Computed values

Q: What does DFT (PBE) give for titanium orthosilicate (Cmmm, No. 65) ((001) in-plane biaxial strain of +0.8%)?
A: The strain-induced change in total energy is 1.302 meV/atom and the direction-averaged in-plane stress σip (positive for tension) is 3.119 GPa.

Q: What does MACE-MPA-0 (machine-learned potential) give for GaAl3Sb4 (Pmm2, No. 25) (remark: doubtful: it relaxed to a cell whose proportions differ from the given one's by over 8%)?
A: The volume is 28.8 Å3/atom.

Task: estimate the PET-OMAD-S (machine-learned potential) result for SrCu2PbSe4 (Ama2, No. 40).
Answer: lowest zone-centre optic mode frequency (negative when imaginary) 34.65 1/cm

Q: What does DFT (PBEsol) give for TiTaCo2 (P4/mmm) (remark: doubtful: it includes the strain energy of another functional's geometry)?
A: The formation energy from the elements is -0.30 eV atom⁻¹.

Q: What does DFT (PBEsol) give for In2GaAlO6 (Cm) (-1% biaxial strain in the (001) plane)?
A: The lattice constant a is 12.01 Å, the cell length b is 3.096 Å, the c-axis lattice parameter is 6.442 Å, the theoretical density is 6.083 g/cm^3, the mean NN distance is 1.931 Å and the shortest bond length from In to its first coordination sphere is 1.983 Å.

Task: estimate the r2SCAN+D3(BJ) result for BiSbS3 (R3m, No. 160).
Answer: volume 25.1 Å3/atom

Task: estimate the vdW-DF-cx result for TaWMoS6 (P3m1, No. 156) ((0001) in-plane biaxial strain of +1.5%).
Answer: electronic DOS in a window of about ±0.2 eV centered on the Fermi energy 0.274 states/eV per atom

Task: estimate the DFT (PBE) result for TaSn2S6 (P-3m1, No. 164).
Answer: electronic DOS in a window of about ±0.2 eV centered on the Fermi energy 0.262 states/eV per atom

Task: estimate the HSE06@PBE result for tetragonal barium tetrafluorostannate (uniaxial strain ∥ [110]: +1%).
Answer: theoretical Eg^dir 4.372 eV

Task: estimate the DFT (PBEsol) result for FeVSi2 (P21).
Answer: formation energy from the elements -0.53 eV atom⁻¹

Task: estimate the r2SCAN meta-GGA result for Na3BiSe4 (I-43m, No. 217).
Answer: Voigt–Reuss–Hill shear modulus 3.22 GPa, Hill-averaged Young's modulus 9.19 GPa, single-crystal elastic constant C11 33.47 GPa, single-crystal elastic constant C12 15.62 GPa and single-crystal elastic constant C44 1.36 GPa

Task: estimate the DFT (PBE) result for HfNb7C2N6 (Pmm2, No. 25).
Answer: electronic DOS in a window of about ±0.4 eV centered on the Fermi energy 0.442 states/eV per atom

Q: What does revPBE give for boron arsenide (Fm-3m, No. 225)?
A: The electronic DOS in a window of about ±0.2 eV centered on the Fermi energy is 0.393 states/eV per atom and the Fermi velocity averaged over the Fermi surface is 12.43 10⁵ m/s.

Task: estimate the r2SCAN meta-GGA result for PdAu4Cu3Sn4 (C2/m, No. 12) (uniaxially strained by -3.6% along [001], zero transverse strain).
Answer: mean NN distance 2.679 Å, shortest bond length from Cu to its first coordination sphere 2.633 Å and distance from Cu to its farthest first-shell neighbor 2.903 Å

Task: estimate the PET-OMat-S (machine-learned potential) result for InGa3Al2N6 (Cm, No. 8) ((001) in-plane biaxial strain of -1.5%).
Answer: strain-induced change in total energy 5.653 meV/atom and direction-averaged in-plane stress σip (positive for tension) -5.070 GPa

Q: What does LAK give for layered perovskite strontium orthotitanate ((110) in-plane biaxial strain of +2%)?
A: The volume is 14.4 Å3/atom.
In experiments on unstrained Sr2TiO4 (I4/mmm), the volume is 13.58 Å³/atom (diffraction).

Task: estimate the r2SCAN meta-GGA result for marcasite-type nickel diantimonide ((010) in-plane biaxial strain of -1.6%).
Answer: lattice constant a 5.127 Å, cell length b 6.362 Å, c-axis lattice parameter 3.795 Å, theoretical density 8.107 g/cm^3, mean NN distance 2.535 Å and shortest bond length from Sb to its first coordination sphere 2.535 Å
Experimentally, NiSb2 (Pnnm) has a = 5.182, b = 6.317, c = 3.84 Å (diffraction, on the paper's own axes). Experimentally, unstrained NiSb2 (marcasite, Pnnm) has a density of 8.01 g/cm³ (298 K).

Task: estimate the DFT (PBEsol) result for Cr2WHfN4 (P3m1, No. 156) (same cell size and shape as Cr2WMoN4) (remark: doubtful).
Answer: mean NN distance 2.052 Å and average distance from the Hf site to its 6 nearest neighbors 2.244 Å

Q: What does MACE-MPA-0 (machine-learned potential) give for La3TiAl2O9 (P4/mmm, No. 123)?
A: The single-crystal elastic constant C44 is 117.1 GPa.

Task: estimate the DFT (PBEsol) result for a sheet of HfSnS4.
Answer: lowest zone-centre optic mode frequency (negative when imaginary) 37.43 1/cm

Task: estimate the DFT (PBEsol) result for cubic silver niobate (same cell size and shape as NaNbO3).
Answer: theoretical Eg^dir 1.575 eV
Experimentally, AgNbO3 (Pbcm) has an optical gap of 2.8 eV (roughly, at an unstated temperature, by optical absorption, on a polycrystal).

Task: estimate the vdW-DF-cx result for PtPdGeSi (Pm, No. 6) ((010) in-plane biaxial strain of +2%).
Answer: electronic DOS in a window of about ±0.2 eV centered on the Fermi energy 0.261 states/eV per atom

Task: estimate the DFT (PBE) result for PbPtF6 (R-3m, No. 166).
Answer: volume 14.4 Å3/atom

Q: What does HSE06@PBE give for K2Pb2Si2O7 (P-3)?
A: The theoretical bandgap is 4.31 eV.

Q: What does GFN1-xTB (tight binding) give for zincblende SiGe?
A: The theoretical Eg^dir is 1.858 eV.

Q: What does rev-vdW-DF2 give for HfZrSe4 (I-4m2) (remark: without LO-TO splitting)?
A: The top zone-centre optical mode is 204 1/cm.

Task: estimate the SevenNet-l3i5 (machine-learned potential) result for NbSnO4 (R-3m).
Answer: volume 11.5 Å3/atom

Q: What does DFT (PBE) give for PtFeCo3Ni3 (P4mm) (-0.5% biaxial strain in the (001) plane)?
A: The ε⊥ (normal to the (001) plane) is 0.588 %.

Task: estimate the DFT (PBE) result for BaAg2ZrTe4 (Cmm2) (at 1 GPa).
Answer: lattice constant a 8.738 Å, cell length b 10.51 Å, c-axis lattice parameter 5.935 Å, theoretical density 5.819 g/cm^3, mean NN distance 2.840 Å and shortest bond length from Te to its first coordination sphere 2.722 Å

Q: What does DFT (PBE) give for Si5GeN8 (Pm, No. 6) ((001) in-plane biaxial strain of +4.5%)?
A: The lattice constant a is 8.065 Å, the cell length b is 3.088 Å, the c-axis lattice parameter is 7.645 Å, the theoretical density is 3.334 g/cm^3, the mean NN distance is 1.767 Å and the shortest bond length from N to its first coordination sphere is 1.727 Å.

Q: What does DFT (PBE) give for wurtzite CuCl (P63mc)?
A: The Voigt–Reuss–Hill shear modulus is 10.56 GPa, the Hill-averaged Young's modulus is 29.54 GPa, the single-crystal elastic constant C11 is 60.56 GPa, the single-crystal elastic constant C12 is 41.68 GPa and the single-crystal elastic constant C13 is 39.45 GPa.
When CuCl (F-43m) is measured, the shear modulus is 8.9 GPa and the Young's modulus is 24.8 GPa.

Task: estimate the HSE06@PBE result for Ba2ZrSnO6 (P4/mmm) (+3% uniaxial strain along [001]).
Answer: theoretical bandgap 3.63 eV
When unstrained BaZr0.5Sn0.5O3 (alloy, Pm-3m) is measured, the band gap is 4.2 eV (UV-vis diffuse reflectance at room temperature).